At the PBEsol level, CdMgCs2As2 (space group P-4m2, tetragonal) shows an elastic stiffness coefficient c13 of 12.00 GPa, an elastic stiffness coefficient c33 of 24.29 GPa, an elastic stiffness coefficient c44 of 11.61 GPa, a VRH Poisson's ratio of 0.206, an aggregate compressional wave velocity VP of 2.873 km/s and a transverse sound velocity vt of the polycrystalline aggregate of 1.748 km/s. According to PBEsol, AgLi2AsS4 (space group I-42m, tetragonal) has an elastic stiffness coefficient c13 of 33.74 GPa, an elastic stiffness coefficient c33 of 45.05 GPa, an elastic stiffness coefficient c44 of 14.87 GPa, a VRH Poisson's ratio of 0.351, an aggregate compressional wave velocity VP of 4.238 km/s and a transverse sound velocity vt of the polycrystalline aggregate of 2.033 km/s. According to PBEsol, TiAg4Te4 (space group I-42m, tetragonal) has an elastic stiffness coefficient c13 of 40.77 GPa, an elastic stiffness coefficient c33 of 65.79 GPa, an elastic stiffness coefficient c44 of 15.25 GPa, a VRH Poisson's ratio of 0.357, an aggregate compressional wave velocity VP of 3.237 km/s and a transverse sound velocity vt of the polycrystalline aggregate of 1.526 km/s. According to HSE06, MoVAs2 (space group P-3m1, trigonal) has an elastic stiffness coefficient c13 of 145.5 GPa, an elastic stiffness coefficient c33 of 397.7 GPa, an elastic stiffness coefficient c44 of 208.4 GPa, a VRH Poisson's ratio of 0.231, an aggregate compressional wave velocity VP of 6.600 km/s and a transverse sound velocity vt of the polycrystalline aggregate of 3.905 km/s. According to PBEsol, NiRu2Mo (space group P4/mmm, tetragonal) has an elastic stiffness coefficient c13 of 243.7 GPa, an elastic stiffness coefficient c33 of 432.5 GPa, an elastic stiffness coefficient c44 of 197.1 GPa, a VRH Poisson's ratio of 0.278, an aggregate compressional wave velocity VP of 6.739 km/s and a transverse sound velocity vt of the polycrystalline aggregate of 3.739 km/s. According to PBEsol, CdBa4Te5 (space group I4/mmm, tetragonal) has an elastic stiffness coefficient c13 of 12.96 GPa, an elastic stiffness coefficient c33 of 74.65 GPa, an elastic stiffness coefficient c44 of 9.37 GPa, a VRH Poisson's ratio of 0.288, an aggregate compressional wave velocity VP of 3.144 km/s and a transverse sound velocity vt of the polycrystalline aggregate of 1.716 km/s. At the PBEsol level, Ca4AsS2Cl (space group I4/mmm, tetragonal) shows an elastic stiffness coefficient c13 of 19.00 GPa, an elastic stiffness coefficient c33 of 99.20 GPa, an elastic stiffness coefficient c44 of 27.09 GPa, a VRH Poisson's ratio of 0.223, an aggregate compressional wave velocity VP of 5.751 km/s and a transverse sound velocity vt of the polycrystalline aggregate of 3.434 km/s. According to BLYP+D3(BJ), Rb2PBr5 (space group I4mm) has an elastic stiffness coefficient c13 of 13.84 GPa, an elastic stiffness coefficient c33 of 24.08 GPa, an elastic stiffness coefficient c44 of 12.28 GPa, a VRH Poisson's ratio of 0.275, an aggregate compressional wave velocity VP of 2.832 km/s and a transverse sound velocity vt of the polycrystalline aggregate of 1.578 km/s. At the PBEsol level, PdMoNb2 (space group P4/mmm, tetragonal) shows an elastic stiffness coefficient c13 of 169.6 GPa, an elastic stiffness coefficient c33 of 269.6 GPa, an elastic stiffness coefficient c44 of 65.46 GPa, a VRH Poisson's ratio of 0.365, an aggregate compressional wave velocity VP of 5.491 km/s and a transverse sound velocity vt of the polycrystalline aggregate of 2.535 km/s. At the SG4 level, LaHfIr2 (space group P4/mmm) shows an elastic stiffness coefficient c13 of 131.3 GPa, an elastic stiffness coefficient c33 of 273.9 GPa, an elastic stiffness coefficient c44 of 42.67 GPa, an orientationally averaged unscreened plasma frequency of 5.099 eV, a Drude plasma frequency for light polarized in the basal plane of 5.170 eV and a c-axis Drude plasma frequency of 4.956 eV. According to HSE06, Sn2GeSi5 (space group P-42m) has an elastic stiffness coefficient c13 of 50.23 GPa, an elastic stiffness coefficient c33 of 131.1 GPa, an elastic stiffness coefficient c44 of 62.93 GPa, a VRH Poisson's ratio of 0.221, an empirically estimated Vickers hardness of 7.894 GPa and an aggregate compressional wave velocity VP of 6.092 km/s. At the vdW-DF2 level, GaZn2W (space group P4/mmm, tetragonal) shows an elastic stiffness coefficient c13 of 88.86 GPa, an elastic stiffness coefficient c33 of 114.9 GPa, an elastic stiffness coefficient c44 of 48.93 GPa and a VRH Poisson's ratio of 0.364. At the HSE06+D3(BJ) level, PtTiZrS6 (space group P3m1, trigonal) shows an elastic stiffness coefficient c13 of 18.05 GPa, an elastic stiffness coefficient c33 of 54.68 GPa, an elastic stiffness coefficient c44 of 23.68 GPa and a VRH Poisson's ratio of 0.206. According to PBEsol, AgPd (space group P-6m2, hexagonal) has an elastic stiffness coefficient c13 of 105.0 GPa, an elastic stiffness coefficient c33 of 267.0 GPa, an elastic stiffness coefficient c44 of 39.55 GPa, a VRH Poisson's ratio of 0.347, an aggregate compressional wave velocity VP of 4.490 km/s and a transverse sound velocity vt of the polycrystalline aggregate of 2.173 km/s. At the PBEsol level, trigonal barium disilicide (space group P-3m1, trigonal) shows an elastic stiffness coefficient c13 of 34.32 GPa, an elastic stiffness coefficient c33 of 79.61 GPa, an elastic stiffness coefficient c44 of 53.92 GPa, a VRH Poisson's ratio of 0.220, an aggregate compressional wave velocity VP of 5.032 km/s and a transverse sound velocity vt of the polycrystalline aggregate of 3.016 km/s. Measurements on BaSi2 (Pnma) find a longitudinal speed of sound of 4.1 km/s (measured sound velocity). At the PBEsol level, Mg3HgSTe3 (space group P3m1, trigonal) shows an elastic stiffness coefficient c13 of 29.73 GPa, an elastic stiffness coefficient c33 of 59.87 GPa, an elastic stiffness coefficient c44 of 10.99 GPa, a VRH Poisson's ratio of 0.361, an aggregate compressional wave velocity VP of 3.493 km/s and a transverse sound velocity vt of the polycrystalline aggregate of 1.628 km/s.